Computed values

According to r2SCAN+U, orthorhombic TiHf2O5 (Cmcm) has a theoretical lowest direct bandgap of 1.35 eV.

According to HSE06, hexagonal NaI (sodium iodide) (P63/mmc) has a theoretical lowest direct bandgap of 4.61 eV. Experiment gives NaI (Fm-3m) a band gap of 5.9 eV (300 K, Tl-activated scintillator).

At the r2SCAN+rVV10 level, corundum-type indium(III) oxide shows a theoretical lowest direct bandgap of 1.84 eV. As measured, In2O3 (Ia-3) has an optical gap of 3.7 eV (roughly, the onset of strong absorption, above a weak onset, at an unstated temperature).

At the r2SCAN+U level, monoclinic FeCsO2 (P21) shows a theoretical lowest direct bandgap of 3.11 eV.

At the HSE06 level, Al2ZrO5 (C2/c) shows a theoretical lowest direct bandgap of 5.33 eV and a theoretical band gap with SOC of 5.10 eV.

According to r2SCAN, monoclinic VSr2O4F (P21/c) has a theoretical lowest direct bandgap of 4.28 eV.

According to HSE06, TlInSiF6 (Fm-3m) has a theoretical lowest direct bandgap of 4.78 eV.

At the HSE06 level, trigonal Ta7IrHf4Ba6Tl6O36 (P-3m1) shows a theoretical lowest direct bandgap of 2.97 eV.

At the r2SCAN+U level, Ni3HfO5 (P21/m) shows a theoretical lowest direct bandgap of 3.36 eV.

At the r2SCAN level, triclinic Mg2Gd2O5 (P-1) shows a theoretical lowest direct bandgap of 4.08 eV.

At the HSE06 level, orthorhombic SnBa2 (Pnma) shows a theoretical lowest direct bandgap of 0.36 eV.

According to r2SCAN, tetragonal Sc2Mg2BaN4 (P4/m) has a theoretical lowest direct bandgap of 2.50 eV.

At the HSE06 level, r-boron monosulfide (R-3m) shows a theoretical lowest direct bandgap of 4.27 eV.

At the r2SCAN+rVV10 level, monoclinic Cd4Hg2Tl2Te7 (Cm) shows a theoretical lowest direct bandgap of 1.00 eV.

According to HSE06, monoclinic AlIrO6H6 (P21) has a theoretical lowest direct bandgap of 4.76 eV.

According to r2SCAN, monoclinic CsRuO6Cl (P21) has a theoretical lowest direct bandgap of 0.86 eV.

According to r2SCAN+U, monoclinic VNi3O5 (C2/m) has a theoretical lowest direct bandgap of 1.08 eV.

At the r2SCAN level, Sr4Y2(Se2)(P2Se6)Se4 (P21) shows a theoretical lowest direct bandgap of 1.76 eV.

According to HSE06, RbSbO3 (R-3) has a theoretical lowest direct bandgap of 4.71 eV.

At the HSE06 level, cubic K2SiH6 (Fm-3m) shows a theoretical lowest direct bandgap of 3.57 eV.

According to HSE06, rhombohedral ScRbS2 (R-3m) has a theoretical lowest direct bandgap of 3.69 eV.

According to HSE06, monoclinic ReFe3O8 (C2) has a theoretical lowest direct bandgap of 2.27 eV.

At the r2SCAN level, tetragonal La2Sr3As4 (P41212) shows a theoretical lowest direct bandgap of 1.19 eV.

At the r2SCAN level, orthorhombic ordered Ba0.5Sr0.5HfN2 (Pbca) shows a theoretical lowest direct bandgap of 2.36 eV.